{"formula": "Cs3AsO4", "sg": "No. 173", "xc": "PBEsol", "low-frequency dielectric constant": 6}
{"formula": "AlHF2", "sg": "C2/c", "xc": "PBEsol", "G_VRH [GPa]": 50.88, "modulus of elasticity (Hill average) [GPa]": 102.0, "highest phonon frequency at q = 0 for the cell used in the calculation [1/cm]": 2007, "excess enthalpy over a mechanical mixture of R-3c AlH3 and R-3c AlF3 [meV per atom]": 32.08, "Hill-averaged Poisson ratio": 0.002, "longitudinal sound velocity vl (polycrystalline) [km s⁻¹]": 6.239}
{"formula": "InSiS3", "sg": "P-31m", "xc": "r²SCAN+D3(BJ)", "lowest zone-center optical phonon frequency (negative if imaginary) [1/cm]": 58.50}
{"formula": "PtTe", "sg": "No. 166", "case": "ε_[1-100] = -2.4%, uniaxial", "expt.": "unstrained PtTe (R-3m): band gap = 0 eV (a metal, no gap)", "xc": "rVV10", "theoretical energy band gap [eV]": 0.0}
{"formula": "TiNiGe", "sg": "No. 187", "xc": "HSE06", "single-crystal elastic constant C13 [GPa]": 108.1, "single-crystal elastic constant C33 [GPa]": 226.0, "single-crystal elastic constant C44 [GPa]": 78.00, "Hill-averaged Poisson ratio": 0.290, "longitudinal sound velocity vl (polycrystalline) [km s⁻¹]": 6.230, "vt (polycrystal) [km s⁻¹]": 3.388}
{"formula": "RbAgSe", "sg": "No. 194", "xc": "PET-OMat-S+D3(BJ) (machine-learned potential)", "lowest zone-center optical phonon frequency (negative if imaginary) [1/cm]": 43.72}
{"formula": "AlBN2", "sg": "No. 8", "case": "(010) biaxial strain, ε∥ = +1%, ε⊥ = 0", "xc": "HSE06+BSE", "binding energy of the lowest zero-momentum exciton [eV]": 0.600, "589 nm refractive index with excitonic contributions included": 2.303}
{"formula": "Ba6SSe3Te2", "sg": "No. 12", "xc": "GW (G0W0 from HSE06)", "theoretical energy band gap [eV]": 2.9}
{"formula": "NaLaTi2O6", "sg": "No. 146", "xc": "HSE12s", "remark": "doubtful", "lowest zone-center optical phonon frequency (negative if imaginary) [1/cm]": 28.46}
{"formula": "rhombohedral KNbO3", "sg": "R3m", "expt.": "KNbO3 (Amm2): electronic permittivity = 4.69, refractive index = 2.33 (at 633 nm); KNbO3 (orthorhombic, Amm2): size of the birefringence = 0.1789 (single crystal, at 532 nm)", "xc": "BLYP", "mean electronic dielectric constant ε∞": 5.318, "directionally averaged long-wavelength refractive index": 2.306, "birefringence Δn (ne − no)": -0.114}
{"formula": "HgZnCd2SSe3", "sg": "Cm", "xc": "HSE06", "E_form [eV per atom]": -0.7}
{"formula": "Ba2SrCl6", "sg": "P-62m", "xc": "r2SCAN", "low-frequency dielectric constant": 10}